First-principles data

[rVV10] Zn2F3I [Cm]: formation energy per atom = -1.84 eV per atom
[PBEsol] Mg4GaSn [P4/mmm]: in-plane ρ_0 × λ (⊥ c) = 17.90 10⁻¹⁶ Ω m², c-axis resistivity–mean free path product = 18.40 10⁻¹⁶ Ω m², Poisson's ratio (Hill) = 0.239, longitudinal sound speed in the polycrystalline material = 4.915 km/s, speed of sound (shear waves, polycrystal) = 2.877 km/s, θ_D from elastic constants = 329.6 K
[HSE12] Hf2N2Se [Immm]: computed energy band gap = 3.24 eV
[HSE06] SrMg2P2 [P-3m1], +0.8% axial strain in the [0001] direction: computed energy band gap = 2.14 eV
[LAK] Zr2ZnIn [Pmmm]: electronic density of states near the Fermi level (within about 0.2 eV) = 0.721 states/eV per atom, mean Fermi velocity ⟨v_F⟩ = 3.369 10⁵ m/s
[HSE06] CaCoSn [P4/nmm]: bulk modulus = 51 GPa
[HSE12s] MgBePb2As4 [I-4]: computed energy band gap = 0.42 eV
[r2SCAN] zinc selenide (ZnSe) [P3m1] (remark: without LO-TO splitting): highest phonon wavenumber at q = 0 (without LO–TO splitting) = 246 cm⁻¹; vs expt.: ZnSe (zincblende, F-43m): highest zone-centre phonon = 207 cm⁻¹ (Raman scattering)